cubic InZnSc in #216 by HSE06 => elastic constant C44 51.62 GPa, Poisson's ratio (Hill average) 0.227, longitudinal speed of sound in a polycrystal 4.805 km/s, transverse speed of sound in a polycrystal 2.857 km/s, elastic Debye temperature 338.4 K
trigonal GaIn2P3 in #156, -0.75% biaxial strain parallel to (0001) by r2SCAN => lattice constant a 4.037 Å, lattice constant c 10.04 Å, density 4.596 g/cm³, mean distance to the nearest neighbour 2.447 Å, shortest distance from Ga to its first shell of neighbours 2.354 Å, longest distance from Ga to its first shell of neighbours 2.441 Å
rhombohedral Al2CuBa in #166, in the unit cell of BaPtAl2 by HSE06 => computed band gap 0.00 eV
BaCa in Pmmn by PBEsol (remark: doubtful) => electron-phonon coupling constant λ 0.353, electrons' mean free path at 300 K 4.234 nm
Sr2AuIn3 in Cm by r2SCAN => density of states within about 0.2 eV of the Fermi level 0.454 states/eV per atom, Drude plasma energy (mean over directions) 3.409 eV, resistivity times mean free path, ρλ (mean over directions) 24.80 10⁻¹⁶ Ω m²
tetragonal PtMn2Ge in #123 by HSE06 => density of states within about 0.2 eV of the Fermi level 0.312 states/eV per atom, spin polarisation near the Fermi level -4.92 %, shear modulus (Hill average) 44.88 GPa, Young's modulus (Hill average) 118.3 GPa, elastic constant C11 139.4 GPa, elastic constant C12 72.03 GPa
orthorhombic AlAg4Ti in #65 by r2SCAN => energy of formation -0.02 eV/atom
Pt5AlGe in P4/mmm by HSE06 => density of states within about 0.2 eV of the Fermi level 0.325 states/eV per atom, shear modulus (Hill average) 91.08 GPa, Young's modulus (Hill average) 240.8 GPa, elastic constant C11 320.2 GPa, elastic constant C12 195.6 GPa, elastic constant C13 170.4 GPa
tetragonal Au2Nb in #139 by r2SCAN => volume 17.5 Å³/atom; vs experiment: Au2Nb (P6/mmm): volume 16.89 Å³/atom (diffraction)
rhombohedral In4Se3S in #160, +0.5% uniaxial strain parallel to [11-20] by HSE06+D3(BJ) => lowest optical phonon at the zone centre (negative if imaginary) 22.66 cm⁻¹
trigonal Sn4S6TeSe in #156 by MACE-MPA-0+D3(BJ) (machine-learned potential) => shear modulus (Hill average) 22.01 GPa, Young's modulus (Hill average) 54.54 GPa, highest zone-centre vibration of the computed cell 299.8 cm⁻¹, energy of mixing from Sn2S3Se and Sn2S3Te in the P-3m1 structure 4.705 meV/atom, Poisson's ratio (Hill average) 0.239
BaPbWO6 in P312, at 4 GPa by r2SCAN => lowest optical phonon at the zone centre (negative if imaginary) 18.34 cm⁻¹, mean electronic relative permittivity 4.596, long-wavelength refractive index (mean over directions) 2.144